Simulation summary

trirutile cobalt antimonate | B3LYP | Debye temperature θ_D 575 K
monoclinic Li(H2SeO3)(HSeO3) (lithium trihydrogen selenite) (Pc), structure from r2SCAN relaxation | HSE06 with spin-orbit coupling | calculated minimum vertical gap between the valence and conduction bands 5.94 eV [measured: optical gap 4.9 eV (single crystal, 293 K, optical absorption edge)]
cubic Ir2Nd (Fd-3m) | r2SCAN-L | ΔE_f -0.77 eV atom⁻¹ [measured: formation enthalpy -203 kJ/mol (give or take 0.016, by direct synthesis calorimetry)]
chalcopyrite copper indium telluride | r2SCAN+rVV10 | calculated minimum vertical gap between the valence and conduction bands 0.46 eV [measured: band gap 1.06 eV]
rock-salt KBr (Fm-3m) | HSEsol | V/N 35.1 Å^3/atom [measured: volume 35.94 Å³/atom (diffraction)]
AlSb (F-43m), on the r2SCAN+rVV10 structure | r2SCAN with spin-orbit coupling, by independent particles and with the shift to HSE06's gap, where absorption reaches 1 per μm (remark: by direct transitions alone, 0.68 eV above the indirect gap) | calculated E_g^opt 2.23 eV [measured: band gap 1.6 eV (zincblende, 0 K)]
Pr2Te4O11 (C2/c) | r2SCAN+rVV10 | ΔE_f -2.01 eV atom⁻¹
zinc-blende ZnSe (F-43m) | B3LYP | static dielectric constant ε_0 9.9 [measured: static permittivity 8.66]
hcp Ho (P63/mmc) | PBE+D3 | lattice parameter along the a axis 3.548 angstrom | c-axis length 5.516 angstrom [measured: a = 3.58 Å (hexagonal)]
olivine lithium iron phosphate | B3LYP | clamped-ion dielectric permittivity ε(∞) 2.92
monoclinic Ba2B6O13H4 (P21), structure from r2SCAN relaxation | r2SCANh | calculated minimum vertical gap between the valence and conduction bands 6.96 eV
delta3-molybdenum mononitride | DFT-LDA | lattice parameter along the a axis 5.650 angstrom | c-axis length 5.591 angstrom [measured: a = 5.725, c = 5.608 Å (hexagonal, superstructure cell with doubled axes)]
chalcopyrite ZnGeAs2 (I-42d) | revPBE+D3 | C33 104 GPa | C44 53.1 GPa | C66 52.1 GPa
iodargyrite (silver iodide) | vdW-DF3-opt2 | C33 42.4 GPa | C44 4.0 GPa | C66 4.5 GPa [measured: C33 35.4 GPa (wurtzite, 298 K), C44 3.73 GPa (295 K), C66 3.99 GPa (wurtzite, 298 K)]
NaYbS2 (R-3m) | revTPSS | ΔE_f -1.71 eV atom⁻¹
Heusler SnZrPd2 | SCAN | lattice parameter along the a axis 6.572 angstrom [measured: a = 6.561 Å (cubic MnCu2Al-type full Heusler, 300 K, powder XRD)]
cubic DyAs (dysprosium arsenide) (Fm-3m) | RPBE | lattice parameter along the a axis 5.872 angstrom [measured: a = 5.78 Å (NaCl type)]
rhombohedral VCl3 (vanadium(III) chloride) (R-3) | vdW-DF-cx | lattice parameter along the a axis 5.917 angstrom | c-axis length 17.471 angstrom [measured: a = 6.02, c = 17.38 Å (DO5)]
C14 Mn2Ti | r2SCAN+D3 (remark: in its own antiferromagnetic order) | net magnetization 0.00 μB per atom
jadarite (LiNaHSiB3O8) | revPBE+D3 | aggregate shear modulus 35.8 GPa | E_iso 90.8 GPa | isotropic Poisson's ratio 0.269 | C11 131 GPa | C12 40.9 GPa | C13 18.8 GPa
orthorhombic MgFe2O4 (magnesium ferrite) (Imma) | r2SCAN+D3 (remark: D3 may have made this false; the highest polar mode's) | Γ-point TO mode frequency 678 1/cm
monoclinic ZrSe3 (zirconium triselenide) (P21/m) | HSE06+D3 | ΔE_f -1.26 eV atom⁻¹
D88 Zr5Si3 | vdW-DF3-opt2 | ΔE_f -0.84 eV atom⁻¹ [measured: formation enthalpy -138 kcal/mol (298 K)]
FeB-type TiSi (Pnma) | revTPSS | V/N 14.6 Å^3/atom